- SiAsTe3 in R-3: r2SCAN+SOC (remark: The undoped crystal's own electrons and holes change the coefficient by 10 μV/K or more up to 10¹⁸ per cm³ at 600 K and up to 10¹⁹ at 900 K, and the second set's often at heavier doping and lower temperature too. Those values hang on the gap, and on giving electrons and holes the same relaxation time. r2SCAN usually makes a gap too narrow. HSE06 gives these bands a gap of 0.89 eV) equilibrium electron-hole pair density of the undoped crystal at 600 K 7.1e+16 cm^-3, equilibrium electron-hole pair density of the undoped crystal at 900 K 1.6e+18 cm^-3
- Ba2MoO5 in Pna21: r2SCAN Ba rms displacement from equilibrium along a, ⟨u_a²⟩^(1/2), at 298 K 0.102 angstrom, rms displacement of Ba along the b axis at 298 K 0.090 angstrom, Ba c-axis RMS displacement at 298 K 0.092 angstrom, Mo rms displacement from equilibrium along a, ⟨u_a²⟩^(1/2), at 298 K 0.082 angstrom, rms displacement of Mo along the b axis at 298 K 0.070 angstrom, Mo c-axis RMS displacement at 298 K 0.071 angstrom
- C2H3AgN4 in C2/c, p-type transport: HSE06+SOC (PF/τ)_max (300 K) 13 ×10¹⁰ W/(m K² s), (PF/τ)_max (600 K) 13 ×10¹⁰ W/(m K² s), (PF/τ)_max (900 K) 12 ×10¹⁰ W/(m K² s)
- Sr3AgSbO6 in R-3c: r2SCAN highest lattice vibrational frequency 633 cm^-1, phonon band center 274 cm^-1, equivalent Debye temperature for the first phonon frequency moment 525 K, maximum phonon gap width Δω_max 24 cm^-1, E_ZPE 50.9 meV per atom, gravimetric heat capacity at constant volume (298 K) 0.392 J/(g K)
- K2RhF6 (potassium hexafluororhodate(IV)) in P-3m1: r2SCAN (remark: without LO-TO splitting) highest Γ-point phonon frequency 586 cm^-1
- CaZn2Sb2 in P-3m1, negative charge carriers (e⁻): r2SCAN+SOC (remark: The undoped crystal's own electrons and holes change the coefficient by 10 μV/K or more up to 10¹⁹ per cm³ at 300 K, up to 10¹⁹ at 600 K and up to 10²⁰ at 900 K, and the second set's often at heavier doping and lower temperature too. Those values hang on the overlap, and on giving electrons and holes the same relaxation time. r2SCAN can close a real gap. HSE06 gives these bands a gap of 0.27 eV) thermoelectric power (TEP) at 900 K with doping of 1e+18 per cubic centimetre -86 μV K⁻¹, thermoelectric power (TEP) at 900 K with doping of 1e+19 per cubic centimetre -106 μV K⁻¹, thermoelectric power (TEP) at 900 K with doping of 1e+20 per cubic centimetre -170 μV K⁻¹, thermoelectric power (TEP) at 900 K with doping of 1e+21 per cubic centimetre -78 μV K⁻¹
- Hf2Pd2InSb in I-42d: r2SCAN highest polar longitudinal optical phonon frequency 202 cm^-1
- ordered CaTe0.8Se0.2 in Immm: r2SCAN+rVV10 square root of the per-axis mean-square displacement (MSD) of Ca at 0 K 0.054 angstrom, square root of the per-axis mean-square displacement (MSD) of Te at 0 K 0.040 angstrom, square root of the per-axis mean-square displacement (MSD) of Se at 0 K 0.046 angstrom
- Y2MnFeO6 in P21/c: HSE06 optical permittivity ε_opt 5.00, optical refractive index 2.24, linear birefringence 0.069, electronic zero-frequency reflectivity R(0) 0.146, electronic contribution to the polarizability 15.4 Å³ per formula unit
- CuAlSnS4 in Imma, at 300 K: r2SCAN lattice thermal conductivity (k_L) 6.3 W/(m K), lattice thermal conductivity without isotope scattering 6.4 W/(m K), polycrystalline lattice thermal conductivity (100 nm grain size) 3.1 W/(m K), phonon thermal diffusivity 3.2 mm²/s, C_V 1.95 MJ/(m³ K), mode-heat-capacity-weighted average anharmonic linewidth as a percentage of frequency 2.4
- Rb2U2O7 in P21/c: r2SCAN mean Rb on-site force constant 46 N/m, mean U on-site force constant 667 N/m, mean O on-site force constant 173 N/m
- YCu2ScTe4 in P2/m: HSE06+SOC electrical conductivity divided by relaxation time (undoped, third-best conducting axis, 300 K) 4.4e-05 ×10¹⁸ per Ω m s, electrical conductivity divided by relaxation time (undoped, third-best conducting axis, 600 K) 0.016 ×10¹⁸ per Ω m s, electrical conductivity divided by relaxation time (undoped, third-best conducting axis, 900 K) 0.17 ×10¹⁸ per Ω m s
- CrTiF6 in P-1: r2SCAN+U and HSE06 total (electronic + ionic) dielectric constant 6.0
- CuZn2(AsO4)2 in P-1: r2SCAN and HSE06 frequency ω of the strongest infrared-active mode 775 cm^-1, infrared intensity I_IR of the strongest IR-active phonon 1181 km/mol, ΣI_IR 6589 km/mol, highest polar longitudinal optical phonon frequency 918 cm^-1
- TiNb3N4 in Pm-3m: r2SCAN average volume per atom 10.5 Å3/atom
- Sc4SeS5 in C2/m: r2SCAN gravimetric heat capacity at constant volume (298 K) 0.540 J/(g K)
- InCrTeO6 in P-31c: r2SCAN+U square root of the per-axis mean-square displacement (MSD) of In at 298 K 0.061 angstrom, square root of the per-axis mean-square displacement (MSD) of Cr at 298 K 0.057 angstrom, square root of the per-axis mean-square displacement (MSD) of Te at 298 K 0.051 angstrom, square root of the per-axis mean-square displacement (MSD) of O at 298 K 0.071 angstrom
- SrGe2P2 in R-3m, at 600 K: r2SCAN+rVV10 median mean free path of heat carriers 12 nm, median v_g of heat-carrying phonons 2.3 km s⁻¹, thermal-conductivity-weighted median phonon lifetime 4.7 ps
- GaV3O9 in C2/c, negative charge carriers (e⁻): HSE06+SOC thermoelectric power (TEP) at 300 K with doping of 1e+18 per cubic centimetre -673 μV K⁻¹, thermoelectric power (TEP) at 300 K with doping of 1e+19 per cubic centimetre -475 μV K⁻¹, thermoelectric power (TEP) at 300 K with doping of 1e+20 per cubic centimetre -279 μV K⁻¹, thermoelectric power (TEP) at 300 K with doping of 1e+21 per cubic centimetre -98 μV K⁻¹
- AuCrS4 in P2/m, at 300 K: r2SCAN lattice thermal conductivity along the a axis within a single 100 nm grain 5.7 W/(m K), κ_L along b in a single 100 nm grain 25 W/(m K), intragranular κ_lat along the c axis (grain size 100 nm) 6.5 W/(m K)
- Ba2InNbO6 in Fm-3m, electrons: HSE06+SOC (PF/τ)_max (300 K) 27 ×10¹⁰ W/(m K² s), (PF/τ)_max (600 K) 42 ×10¹⁰ W/(m K² s), (PF/τ)_max (900 K) 48 ×10¹⁰ W/(m K² s)
- paramontroseite vanadium dioxide: r2SCAN+U (remark: In frozen waves, with the same functional and other k-points, the mode nearest to the one at 193i cm⁻¹ lies at 177i, so that frequency is doubtful; In frozen waves, with the same functional and other k-points, the mode nearest to the one at 264 cm⁻¹ lies at 250, so that frequency is doubtful) bulk modulus of elasticity 90 GPa [measured: VO2 (monoclinic M1, P21/c): bulk modulus = 194 GPa (single crystal, 300 K, single-crystal XRD equation of state)]
- Ba2Sr(BO3)2 in C2/m, at 300 K: r2SCAN lattice thermal conductivity along the a axis within a single 100 nm grain 1.9 W/(m K), κ_L along b in a single 100 nm grain 1.4 W/(m K), intragranular κ_lat along the c axis (grain size 100 nm) 1.3 W/(m K)
- K3(SeO4)F in I4/mcm, negative charge carriers (e⁻): r2SCAN+SOC thermoelectric power (TEP) at 900 K with doping of 1e+18 per cubic centimetre -584 μV K⁻¹, thermoelectric power (TEP) at 900 K with doping of 1e+19 per cubic centimetre -387 μV K⁻¹, thermoelectric power (TEP) at 900 K with doping of 1e+20 per cubic centimetre -198 μV K⁻¹, thermoelectric power (TEP) at 900 K with doping of 1e+21 per cubic centimetre -59 μV K⁻¹
- ZrNb3C4 in R-3m: r2SCAN maximum phonon energy 83 meV
- chalcopyrite silver indium selenide: r2SCAN+rVV10 mean phonon frequency ⟨ω⟩ for Ag atoms 73 cm^-1, mean phonon frequency ⟨ω⟩ for In atoms 122 cm^-1, mean phonon frequency ⟨ω⟩ for Se atoms 148 cm^-1
- Mg2TaVO6 in R3: r2SCAN+U and HSE06 (remark: signs depend on the cell's orientation) piezoelectric coefficient d11 2.1 pC/N, piezoelectric coefficient d14 1.9 pC/N, piezoelectric coefficient d15 -5.7 pC/N, piezoelectric coefficient d22 -0.2 pC/N, piezoelectric coefficient d31 -1.5 pC/N, piezoelectric coefficient d33 3.4 pC/N
- ZnMnCr4Se8 in F-43m: r2SCAN mean phonon frequency ⟨ω⟩ for Zn atoms 139 cm^-1, mean phonon frequency ⟨ω⟩ for Mn atoms 172 cm^-1, mean phonon frequency ⟨ω⟩ for Cr atoms 226 cm^-1, mean phonon frequency ⟨ω⟩ for Se atoms 159 cm^-1
- NiCr2S4 in C2/m: r2SCAN mean Ni on-site force constant 90 N/m, mean Cr on-site force constant 183 N/m, mean S on-site force constant 152 N/m
- Bi2PdO4 in P4/ncc: r2SCAN+SOC (remark: The undoped crystal's own electrons and holes change the coefficient by 10 μV/K or more up to 10¹⁹ per cm³ at 300 K, up to 10²⁰ at 600 K and up to 10²⁰ at 900 K, and the second set's often at heavier doping and lower temperature too. Those values hang on the gap, and on giving electrons and holes the same relaxation time. r2SCAN usually makes a gap too narrow. HSE06 gives these bands a gap of 1.43 eV) intrinsic conductivity normalised by the relaxation time τ at 300 K 0.066 ×10¹⁸ per Ω m s, intrinsic conductivity normalised by the relaxation time τ at 600 K 1.4 ×10¹⁸ per Ω m s, intrinsic conductivity normalised by the relaxation time τ at 900 K 4.7 ×10¹⁸ per Ω m s
- ThSi2-type yttrium disilicide, Si(2p3/2) photoemission peak: HSE06 binding energy relative to the Fermi level 99.38 eV
- beta-lithium sulfate: r2SCAN S–O nearest-neighbor distance 1.48 angstrom, Li–O nearest-neighbor distance 1.91 angstrom